1. Li2PdF6 (P-31m): r2SCAN atomic volume 10.2 Å³/atom [experiment: Li2PdF6 (P21/c): volume = 10.73 Å³/atom (diffraction)]
2. 400 nm layer of Ga₁₆In₂₀N₃₆ (doping concentration 1E18/cm³) with mercury impurities: HSE06 with charge correction, band edges from PBE+U corrected to HSE06 transition level referenced to the VBM 0.7062 eV
3. Sr2BiI (R-3m): r2SCAN+rVV10 enthalpy of formation -1.47 eV/atom
4. Ge: germanium with 1 B and 1 N added, and 3 Ge removed, in charge state −1, structure 3ca56a: PBEsol energy referenced to the starting point -0.17 eV
5. strontium aluminate (P6₃22): r2SCAN net spin moment 0.00 μ_B/atom
6. GaP with C doping at a level of 10^17 cm⁻³ (growth conditions: 900 °C, anion share 0): r2SCAN log₁₀(p/cm⁻³) 16.98, acceptor level measured from the valence-band edge 0.0392 eV, supersaturation Δμ 0.120 eV
7. Ge₃SiO₈ (C2/m): r2SCAN self-trapping energy of the hole polaron 0.12 eV, energy of the self-trapped hole level above the valence band maximum 0.88 eV
8. (001)-oriented Hf₂N₂ICl surface (P2₁/m): r2SCAN+D4 valence band maximum below the vacuum level 5.89 eV